DFT results

crystal & space group & system & theory & remark & result & measured \\
\hline
AlBi2ScO6 & R3, #146 & neutral Sc on the Bi site (site 2 of 2), 30-atom cell, from the pure elements & RPBE & doubtful: it includes the strain energy of another functional's geometry & formation energy -5.11 eV & - \\
Sc2Ge2Se5 & P-3m1 & sheet, 1 layer & DFT-LDA & - & ionization potential (IP) 6.06 eV & - \\
GeSiW & Cmcm, #63 & - & r²SCAN & doubtful: it includes the strain energy of another functional's geometry & enthalpy of formation -0.06 eV atom⁻¹ & - \\
AuCuSn2 & P-3m1 & - & PET-OMAD-S (machine-learned potential) & without LO-TO splitting & maximum zone-center phonon frequency (no LO-TO splitting) 208 1/cm & - \\
CdMgSSe & P3m1, #156 & (11$\bar{2}$0) facet, film 8.3 angstroms in thickness & HSE06@PBE & - & computed electronic band gap 3.22 eV & - \\
B20 MnSi & - & (001) facet, film 6.7 angstroms in thickness & GGA-PBEsol & - & mean nearest-neighbour (NN) spacing 2.324 Å; vertical distance between the film's topmost and bottommost nuclei 5.265 Å; minimum interatomic distance 2.304 Å & - \\
MoSeS & C2/m & - & r2SCAN+D3(BJ) & - & V/N 19.2 Å^3/atom & - \\
Na$_{5}$O$_{6}$Re & C2/m, #12 & - & GGA-PBE & doubtful: it includes the strain energy of another functional's geometry & enthalpy of formation -1.72 eV atom⁻¹ & - \\
MoN$_{2}$Ti & P$\bar{6}$m2, #187 & - & GGA-PBE & - & bulk elastic modulus 301 GPa & - \\
CN$_{3}$Nb$_{3}$Ta & Pmm2, #25 & - & GGA-PBEsol & - & bulk elastic modulus 329 GPa & - \\
AsBiGaIn & R3m, #160 & - & r2SCAN+D4 & doubtful: it includes the strain energy of another functional's geometry & enthalpy of formation -0.19 eV atom⁻¹ & - \\
CoPtGeSi & P21 & (100) surface, 4.8 Å film & GGA-PBE & - & mean nearest-neighbour (NN) spacing 2.385 Å; vertical distance between the film's topmost and bottommost nuclei 3.166 Å; minimum interatomic distance 2.359 Å & - \\
In2SeS & P-3m1 & sheet, 2 layers & HSE & - & computed smallest direct gap 2.086 eV & - \\
Al$_{3}$As$_{3}$Ga$_{2}$P$_{2}$ & Imm2, #44 & (100) facet, film 7.9 angstroms in thickness & PBE+D3 & - & electron affinity 4.06 eV & - \\
Al$_{4}$IrRh & I4/mmm, #139 & rhodium-site lithium, 1/4 substitution & GGA-PBE & - & electronic density of states near the Fermi level (within about 0.4 eV) 0.393 states/eV per atom & - \\
NbSeTe & P3m1, #156 & neutral selenium interstitial, cell size N$_{atoms}$ = 36 & PBE+D3(BJ) & - & electronic density of states near the Fermi level (within about 0.4 eV) 0.591 states/eV per atom & - \\
SSe$_{4}$TeZn$_{6}$ & P3m1, #156 & neutral interstitial fluorine, relative to the pure elements, supercell of 36 atoms & SevenNet-l3i5+D3(BJ) (machine-learned potential) & - & formation energy -2.22 eV & - \\
C$_{2}$Nb$_{3}$V & P3m1, #156 & (11$\bar{2}$0) facet, film 9.3 angstroms in thickness & GGA-PBE & - & mean nearest-neighbour (NN) spacing 2.085 Å; vertical distance between the film's topmost and bottommost nuclei 7.716 Å; minimum interatomic distance 1.957 Å & - \\
CuC2N2S2 & P-1 & - & PBE+D3(BJ) & not the ground state; doubtful: the run may have ended in a false, metastable or unconverged electronic or spin state & electronic density of states near the Fermi level (within about 0.2 eV) 0.488 states/eV per atom & - \\
SSe$_{2}$Zn$_{3}$ & P6$_{3}$mc, #186 & - & GGA-PBE & - & cell parameter a 3.976 Å; lattice parameter c 19.59 Å; crystal density 4.780 g/cm^3; mean nearest-neighbour (NN) spacing 2.416 Å; minimum interatomic distance 2.360 Å & - \\
rutile HfO$_{2}$ & - & - & GGA-PBE & - & V/N 12.8 Å^3/atom & HfO2 (P21/c): volume = 11.53 Å³/atom (diffraction) \\
corundum-type In$_{2}$O$_{3}$ & - & - & GGA-PBE & - & computed largest eigenvalue gap in the neighborhood of the Fermi level 1.111 eV; computed energy of the lowest unoccupied state relative to the highest occupied state 1.111 eV & band gap = 3.0 eV (corundum type, approximate) \\
SnSb2S2Te2 & R3m & P substituting for Te (3-fold site), 1 in 8 & rev-vdW-DF2 & - & cell parameter a 4.109 Å; lattice parameter c 39.23 Å; average bond length at the dopant site (3 nearest neighbors) 2.650 Å; change in average atomic volume -2.518 % & - \\
CuS$_{2}$Sb & Pnma, #62 & (100) facet, film 15.0 angstroms in thickness & PBE+D3(BJ) & - & electron affinity 4.78 eV & CuS2Sb (Pnma): electron affinity = 3.43 eV (XPS) \\